Calculated properties

formula & symmetry & measured & theory & remark & result \\
\hline
Ni$_{4}$Cu$_{3}$O$_{7}$ & R3 & - & DFT-r2SCAN & - & volume 9.2 Å³/atom \\
V$_{2}$Li$_{3}$O$_{5}$ & C2/m & - & r2SCAN+U & - & formation energy from the elements -2.46 eV per atom \\
NaCaGa4As4 & P-3m1 & - & DFT-r2SCAN & - & mass density 4.65 g cm⁻³; cohesion energy 3.19 eV per atom; total DOS at the Fermi energy 0.245 per eV per atom \\
CdLu$_{2}$Te$_{4}$ & Fd$\bar{3}$m & - & r2SCAN+rVV10 & - & volume 33.7 Å³/atom \\
CdTl$_{3}$F$_{5}$ & P4/nmm & - & DD-r2SCANH with spin-orbit coupling & - & computed E$_{g}$ 4.47 eV \\
K2PtCl6-type ZrRb$_{2}$I$_{6}$ & - & - & r2SCAN+rVV10 & - & volume 42.2 Å³/atom \\
BeBrF & P2$_{1}$/c & - & r2SCAN+rVV10 & - & formation energy from the elements -2.31 eV per atom \\
Al$_{2}$Pt$_{2}$Eu & P4/nmm & - & DFT-r2SCAN & the magnetic order is undecided & max. atomic moment 6.78 μ_B; magnetization 0.00 T; magnitude of the spin polarisation P at the Fermi energy 0.0 %; energy of the lowest non-ferromagnetic order relative to the ferromagnetic state -4 meV per magnetic atom \\
AuTlS$_{2}$ & P2$_{1}$/c & - & r2SCAN+rVV10 & - & mass density 7.95 g cm⁻³; cohesion energy 3.30 eV per atom \\
HfLu$_{2}$O$_{5}$ & Cm & - & DFT-r2SCAN & - & net magnetic moment μ 0.00 μB/atom \\
AlSrGeH & P3m1 & - & DFT-r2SCAN & - & net magnetic moment μ 0.00 μB/atom \\
V$_{3}$O$_{2}$N$_{2}$H & P$\bar{6}$m2 & - & DFT-PBE & - & formation energy from the elements -1.40 eV per atom \\
TaNiMg$_{2}$O$_{6}$ & R3 & - & r2SCAN+U & - & formation energy from the elements -2.58 eV per atom \\
Au$_{2}$MnO$_{4}$ & I4$_{1}$/a & - & r2SCAN+U & - & net magnetic moment μ 0.00 μB/atom \\
CuRh$_{2}$Si & Fm$\bar{3}$m & - & the RPA on formation and cohesion (on PBEsol's orbitals) & - & ΔE$_{f}$^RPA -0.55 eV per atom; RPA atomization energy per atom 5.14 eV per atom \\
BaCd(SO4)2 & P-3 & - & DFT-HSE06 & - & computed direct band gap 6.61 eV; mass density 4.07 g cm⁻³; E$_{hull}$ (compound itself excluded from the hull) 13 meV/atom \\
Pt$_{3}$PdS$_{4}$ & Pmmm & - & HSEsol & - & computed E$_{g}$ 1.37 eV \\
Cu$_{8}$Cs$_{3}$Se$_{6}$ & C2/m & - & DFT-r2SCAN & - & net magnetic moment μ 0.00 μB/atom \\
SbBr3 & Pnma & volume = 34.31 Å³/atom (diffraction) & r2SCAN+D4 & - & volume 34.5 Å³/atom \\
lithium perchlorate & P2$_{1}$/m & - & r2SCAN+rVV10 & - & computed direct band gap 7.04 eV \\
Mn$_{3}$Ca$_{2}$Sr$_{2}$O$_{9}$ & Imm2 & - & DFT-r2SCAN & - & formation energy from the elements -2.67 eV per atom \\
Bi2IrI3 & C2/m & - & r2SCAN+rVV10 & - & volume 33.8 Å³/atom \\
FeVSb & Cmcm & - & DFT-r2SCAN & - & net magnetic moment μ 0.00 μB/atom \\
CrMn$_{3}$Zn$_{2}$O$_{8}$ & C2/m & - & r2SCAN+rVV10 & - & volume 10.4 Å³/atom \\
LuLiTe$_{2}$ & P$\bar{3}$m1 & - & DFT-HSE06 & - & formation energy from the elements -1.45 eV per atom \\
NiSi & P63/mmc & NiSi (Pnma): band gap = 0 eV (a metal, no gap) & DFT-PBE & - & computed E$_{g}$ 0.00 eV \\
TaCoIr & P63/mmc & - & the learned potential PET-OMATPES, at its own relaxed structure and not DFT's & - & MLFF-relaxed volume 13.84 Å³/atom; MLIP formation energy of the MLIP-relaxed structure -0.463 eV per atom; distance to the convex hull for the structure optimised solely with a machine-learnt potential -22 meV/atom \\
EuBiO4 & P2/c & - & the Hubbard-I limit (on PBEsol, with multiplets scaled to measurement) & - & E$_{CT}$ (VB → 4f) 3.6 eV; valency of the lanthanide ion within Hubbard-I 3 \\
HfZrN2 & P63/mmc & - & DFT-r2SCAN & - & net magnetic moment μ 0.00 μB/atom \\
cubic strontium germanate & - & smallest direct gap = 3.5 eV (cubic perovskite) & DFT-HSE06 & - & computed direct band gap 2.73 eV \\
UPH & P$\bar{6}$m2 & - & r2SCAN+rVV10 & the magnetic order is undecided & net magnetic moment μ 0.67 μB/atom \\
Bi$_{2}$CuGd$_{2}$ & P6$_{3}$mc & - & DFT-r2SCAN & - & B$_{0}$ 64 GPa \\